First-principles data

| Formula | Symmetry | System | Functional | Remark | Result | observed |
|---|---|---|---|---|---|---|
| nickel indium tin sulfide Ni₃InSnS₂ | P2/m | - | r2SCAN | - | E_f -0.4 eV atom⁻¹ | - |
| rubidium potassium indium oxide RbK₂In₃O₆ | P3̄m1 | - | r2SCAN | - | crystal density 5.64 g cm⁻³; ΔE vs. competing phases 0 meV atom⁻¹; cohesive energy per atom 4.01 eV atom⁻¹ | - |
| Zn8(NH2)3(OH)2F11 | P1 | - | HSE06 | - | cell volume per atom 12 Å³/atom | - |
| Ag3VO4 | C2/c | - | r2SCAN | - | incompressibility 71 GPa | - |
| BaNbSbO₆ | P312 | - | r2SCAN | - | E_f -2.6 eV atom⁻¹ | - |
| MgRhIr₂AlGe (001) | Pnma | - | r2SCAN | - | γ_surf 1.2 J m⁻² | - |
| barium cadmium arsenide Ba₂CdAs₂ | Pmmn | - | r2SCAN | - | cell volume per atom 33 Å³/atom | Ba2CdAs2 (Cmc21): volume = 32.18 Å³/atom (150 K, diffraction) |
| sodium nickel silicide NaNi₂Si₂ | I4/mmm | - | r2SCAN | - | E_f -0.3 eV atom⁻¹ | - |
| tantalum molybdenum telluride TaMoTe₄ | Pmn2₁ | - | HSE06 | - | theoretical E_gap 0.0 eV | - |
| vanadium tungsten oxide V₂W₂O₁₁ | P1̄ | - | G0W0@r2SCAN | - | theoretical G₀W₀ gap 2.37 eV | - |
| Ti₂₉O₁₄N₂₁ | R3̄ | - | r2SCAN | - | total magnetic moment per atom 0.0 μB per atom | - |
| Ba₂C₆O | P3̄m1 | - | r2SCAN | - | incompressibility 113 GPa | - |
| Tl₆W₂TeO₁₈ | P4₂/mnm | - | r2SCAN+rVV10 | - | crystal density 9.32 g cm⁻³; ΔE vs. competing phases 81 meV atom⁻¹; cohesive energy per atom 4.42 eV atom⁻¹ | - |
| zirconium rhenium aluminum carbide Zr₃₆ReAl₁₇C₁₈ | P6̄m2 | - | r2SCAN | the magnetic order is undecided | maximum local moment m_max 0.14 μB; saturation magnetization 0.01 T; magnitude of the spin polarization at the Fermi level 2 % | - |
| cobalt manganese oxide Co₃Mn₄O₁₄ | C2 | - | r2SCAN+U+rVV10 | - | barrier height for layer gliding 0.17 meV/Å^2; sliding energy barrier (higher value if there are two interlayer gaps) 0.40 meV/Å^2 | - |
| GdPaSn2V8O28 | P-1 | - | r2SCAN | the magnetic order is undecided | maximum local moment m_max 6.85 μB; saturation magnetization 0.12 T; E(lowest non-FM order) − E(FM) 0.0 meV per magnetic atom | - |
| Sr₂Nb₂O₅N | P4/nbm | - | r2SCAN | - | incompressibility 183 GPa | - |
| LaAg7Al5 | Imm2 | - | r2SCAN | - | crystal density 7.32 g cm⁻³; ΔE vs. competing phases 0 meV atom⁻¹; cohesive energy per atom 3.45 eV atom⁻¹; electronic density of states at the Fermi level N(EF) 0.34 per eV per atom | - |
| intermetallic CsAu | Pm3̄m | - | HSE06 | - | theoretical minimum direct band gap 1.65 eV | - |
| cesium gold selenide Cs₅AuSe₂ | I4/mcm | - | r2SCAN+rVV10 | - | total magnetic moment per atom 0.0 μB per atom | - |
| gallium niobium oxide GaNb₃O₆ | P6₃/mcm | - | r2SCAN | - | crystal density 6.50 g cm⁻³; ΔE vs. competing phases 107 meV atom⁻¹; cohesive energy per atom 6.33 eV atom⁻¹ | - |
| Cu2Bi4Te | R-3m | - | r2SCAN+rVV10 | - | modulus of rigidity 14 GPa; Young's modulus E 38 GPa | - |
| mercury aluminum sulfide HgAl₂S₃ | P3̄m1 | (0001) slab, different surface termination | r2SCAN | - | E_vac − EF 4.2 eV | - |
| nickel palladium aluminum silicide NiPdAl₂Si₂ | P4̄m2 | - | r2SCAN | - | incompressibility 146 GPa | - |